DFT results

InAl2P2Bi (Imm2) / PBEsol / volume: 25 Å³ per atom
Ag4InSn2Sb (I4/mmm) / PBEsol / volume: 23 Å³ per atom
rhombohedral BaBiO3 (R-3), -3% uniaxial strain along [0001] / SCAN+rVV10 / volume: 16 Å³ per atom; vs expt.: unstrained BaBiO3 (R-3): volume 16.52 Å³/atom (diffraction)
Ag2GeSTe2 (Cmc2_1), -1.6% uniaxial strain along [100] / PBEsol / volume: 27 Å³ per atom
Hf2NbSb (Ama2) / PBEsol / volume: 20 Å³ per atom
NiAu2CuSn2 (Immm) / PET-OMat-S (machine-learned potential) / volume: 18 Å³ per atom
MoSn3S6Se2 (C2/m) / MACE-MPA-0 (machine-learned potential) / volume: 24 Å³ per atom
TaNbMoS6 (Cm) / rev-vdW-DF2 / volume: 19 Å³ per atom
Sc3RhCo2 (I4/mmm), at 1.5 GPa / MACE-MPA-0 (machine-learned potential) / volume: 16 Å³ per atom
C6H8FNS2 (P41) / r2SCAN+D3(BJ) / volume: 10 Å³ per atom
gamma-molybdenum monocarbide / TPSS / volume: 10 Å³ per atom
ScO3 (Cmcm) / BLYP / volume: 11 Å³ per atom
NbPdSi (Pnma), +1% uniaxial strain along [100] / HSE06 / volume: 15 Å³ per atom
La6FeBi2 (P-62m) / HSE06 (remark: doubtful) / volume: 34 Å³ per atom
Cr8Al (C2/m) / TM / volume: 11 Å³ per atom
Rb2HfClBr5 (I4mm) / WC / volume: 33 Å³ per atom